How well do first-principles methods describe Ag2HfS3 (Cmce)?

Volume: calculated: r2SCAN 20.33 Å³/atom | measured: 20.21 Å³/atom (diffraction)